Task: estimate the HSE06 hybrid DFT result for CaFePuO$_{6}$ (space group P$\bar{3}$1c).
Answer: calculated electronic band gap 2.70 eV

Q: What does r2SCAN+rVV10 give for RbNbSBr$_{4}$ (space group C2)?
A: The average volume per atom is 30.7 Å3/atom.

Task: estimate the r2SCAN+U shifted to the HSE06 gap result for NiTiO$_{3}$ (space group P1).
Answer: zero-frequency electronic refractive index 2.26, electronic part of the relative permittivity (ε$_{el}$) 5.12, refractive index n (λ = 589 nm) 2.35, Δn(λ → ∞) 0.092, birefringence value (Δn) at λ = 589 nm 0.102 and constringence 19

Task: estimate the r2SCAN meta-GGA result for Hf$_{4}$GeC$_{2}$ (space group Cmcm).
Answer: reflectance at 450 nm 42 %, reflectance at 550 nm 41 %, reflectance at 633 nm 42 % and reflectance at 650 nm 42 %

Task: estimate the r2SCAN meta-GGA result for AcCuZr$_{2}$N$_{4}$ (space group Cmcm).
Answer: average volume per atom 13.3 Å3/atom

Task: estimate the r2SCAN meta-GGA result for Ba$_{2}$ZnRhO$_{6}$ (space group Fm$\bar{3}$m).
Answer: first-order pressure coefficient of the electronic gap 10.5 meV/GPa, calculated hydrostatic deformation potential of the gap (dE_g/dlnV) -1.44 eV, calculated derivative of the smallest direct gap with respect to ln V -1.44 eV, d(log moment)/d(log volume) 0.17 and inverse volume compressibility 137 GPa

Task: estimate the r2SCAN meta-GGA result for LaRu$_{2}$Zn$_{2}$C (space group P4/mmm).
Answer: shortest Ru–C bond length 2.06 Å, Zn–Zn nearest-neighbor distance 2.52 Å and shortest La–C bond length 2.80 Å

Q: What does r2SCAN meta-GGA give for Y$_{3}$BSe$_{2}$ (space group Fddd)?
A: The average Y Bader charge is 1.77 e, the average B Bader charge is -2.39 e and the average Se Bader charge is -1.47 e.

Task: estimate the r2SCAN meta-GGA result for LaRh$_{2}$SbAs (space group P4/nmm).
Answer: antimony 5s occupation number per atom 1.5, centre of gravity of the occupied Sb 5s states with respect to the Fermi energy -10.21 eV, antimony 5p occupation number per atom 3.3, centre of gravity of the occupied Sb 5p states with respect to the Fermi energy -3.79 eV, arsenic 4s occupation number per atom 1.5 and centre of gravity of the occupied As 4s states with respect to the Fermi energy -11.81 eV

Task: estimate the r2SCAN meta-GGA result for Mg$_{4}$PtAg$_{2}$ (space group R$\bar{3}$m).
Answer: platinum 5d occupation number per atom 9.5, centre of gravity of the occupied Pt 5d states with respect to the Fermi energy -3.18 eV, silver 4d occupation number per atom 9.9 and centre of gravity of the occupied Ag 4d states with respect to the Fermi energy -5.47 eV

Q: What does r2SCAN+rVV10 shifted to the HSE06 gap give for C$_{12}$H$_{11}$Cl$_{2}$N$_{5}$O$_{2}$ (space group P$\bar{1}$)?
A: The zero-frequency electronic refractive index is 1.78, the electronic part of the relative permittivity (ε$_{el}$) is 3.15, the refractive index n (λ = 589 nm) is 1.83, the Δn(λ → ∞) is 0.384, the birefringence value (Δn) at λ = 589 nm is 0.462 and the constringence is 17.

Task: estimate the r2SCAN meta-GGA result for ZnGaCr$_{4}$Se$_{8}$ (space group F$\bar{4}$3m).
Answer: average volume per atom 21.3 Å3/atom

Q: What does HSE06 hybrid DFT give for CeNI (space group P4/nmm)?
A: The calculated electronic band gap is 2.22 eV.

Task: estimate the r2SCAN+rVV10 result for AmOBr$_{3}$ (space group C2/m).
Answer: shortest Am–O bond length 2.16 Å and shortest Am–Br bond length 2.69 Å

Experimentally, InS (Pnnm) has a band gap of 1.9 eV (single crystal, 300 K, optical measurements).
Q: What does HSE06 hybrid DFT give for InS (space group Pnnm)?
A: The calculated electronic band gap is 2.21 eV.

Q: What does r2SCAN meta-GGA give for Nb2PdAl (space group P4/mmm)?
A: The reflectance at 450 nm is 59 %, the reflectance at 550 nm is 54 %, the reflectance at 633 nm is 63 % and the reflectance at 650 nm is 63 %.

Q: What does r2SCAN+rVV10 shifted to the HSE06 gap give for Cs4Pb3Cl10 (space group I4/mmm)?
A: The zero-frequency electronic refractive index is 1.87, the electronic part of the relative permittivity (ε$_{el}$) is 3.48, the refractive index n (λ = 589 nm) is 1.95, the Δn(λ → ∞) is 0.019, the birefringence value (Δn) at λ = 589 nm is 0.039 and the constringence is 12.

Task: estimate the r2SCAN meta-GGA result for TbEr2YN4 (space group P2/m).
Answer: b-axis hole effective mass 0.48 m0 and hole effective mass perpendicular to that direction 0.51 m0

Q: What does r2SCAN meta-GGA give for La$_{2}$Au$_{3}$InGa$_{4}$ (space group P$\bar{4}$m2)?
A: The average La Bader charge is 1.60 e, the average Au Bader charge is -1.26 e, the average In Bader charge is 0.06 e and the average Ga Bader charge is 0.13 e.

Q: What does r2SCAN meta-GGA give for Rb$_{2}$NiNp$_{3}$O$_{12}$ (space group R$\bar{3}$m)?
A: The energy above the ground-state hull is 51 meV/atom, the cohesion energy is 5.48 eV/atom, the theoretical density is 6.16 g/cm3 and the formation energy with SOC is -2.573 eV/atom.

Q: What does r2SCAN meta-GGA give for BaAu$_{4}$In$_{2}$Al (space group R$\bar{3}$m)?
A: The reflectance at 450 nm is 69 %, the reflectance at 550 nm is 67 %, the reflectance at 633 nm is 64 % and the reflectance at 650 nm is 65 %.

Q: What does r2SCAN meta-GGA give for Nb$_{6}$VMo (space group I4/mmm)?
A: The plasma frequency is 6.39 eV, the root-mean-square Fermi velocity is 4.96 ×10⁵ m/s, the ρ·λ is 6.57 ×10⁻¹⁶ Ω m², the lowest Drude plasma frequency is 5.65 eV, the highest plasma frequency ω$_{p}$ in any direction is 6.73 eV and the product of resistivity and electron mean free path along the most favourable axis is 5.90 ×10⁻¹⁶ Ω m².

Task: estimate the r2SCAN meta-GGA result for Ag8TeCl6 (space group R-3).
Answer: average Ag Bader charge 0.50 e, average Te Bader charge -0.33 e and average Cl Bader charge -0.61 e

Q: What does r2SCAN shifted to the HSE06 gap give for P$_{4}$ON$_{6}$ (space group Pnnm)?
A: The zero-frequency electronic refractive index is 1.81, the electronic part of the relative permittivity (ε$_{el}$) is 3.28, the refractive index n (λ = 589 nm) is 1.84, the Δn(λ → ∞) is 0.104, the birefringence value (Δn) at λ = 589 nm is 0.110 and the constringence is 47.